Computed values

1. Heusler Pd₂ZrAl: DFT-PBE lattice constant a 6.461 Å; vs experimental value: a = 6.394 Å (polycrystal, powder X-ray diffraction)
2. Heusler Ru₂MnGa (Fm3̄m): AM05 volume 12.9 Å³ per atom
3. Rb₃Nb₂AsSe₁₁ (Cc): DFT-PBE computed least direct gap 1.25 eV
4. AgAuTe₄ (P2/c): rev-vdW-DF2 (remark: the same as without the splitting, since it is a metal in rev-vdW-DF2) highest phonon at Γ with LO-TO splitting 162 cm⁻¹
5. Sr₃Cr₂O₈ (R3̄m): DFT-r2SCAN formation energy -2.71 eV per atom
6. orthorhombic calcium zirconate: BLYP lattice constant a 5.849 Å, lattice constant b 8.141 Å, lattice constant c 5.662 Å; vs experimental value: a = 5.761, b = 8.021, c = 5.594 Å (on the paper's own axes)
7. chalcopyrite AGSe: HSE06+D3 electronic permittivity 6.92; vs experimental value: electronic permittivity = 6.8 (chalcopyrite)
8. LuIr₂ (Fd3̄m): SCAN formation energy -0.95 eV per atom